Calculations on YScN2 in P4/mmm with SevenNet-0+D3(BJ) (machine-learned potential) yield a mean atomic volume of 13.0 Å3/atom.
With DFT-PBEsol, we obtain for chalcopyrite AISe in I-42d a mean atomic volume of 27.3 Å3/atom. In the lab, AgInSe2 (I-42d) shows a volume of 27.27 Å³/atom (diffraction).
Calculations on titanium orthosilicate in P2_1 with MACE-MPA-0 (machine-learned potential) yield a mean atomic volume of 20.8 Å3/atom.
Calculations on ordered ZnS0.5Se0.5 in Cm with MACE-MPA-0 (machine-learned potential) yield a mean atomic volume of 22.0 Å3/atom.
With MACE-MPA-0 (machine-learned potential), we obtain for MgZnO2 in P4/mmm a mean atomic volume of 9.9 Å3/atom.
Calculations on As2Ga3InSb2 in P3m1 with DFT-PBE yield a mean atomic volume of 28.4 Å3/atom.
With PET-MAD-S 1.6 (machine-learned potential), we obtain for ZrTiSi2 in Pmc21 a mean atomic volume of 16.4 Å3/atom.
Calculations on CdGeSrTe4 in P-42m with PET-OMat-S+D3(BJ) (machine-learned potential) yield a mean atomic volume of 32.8 Å3/atom.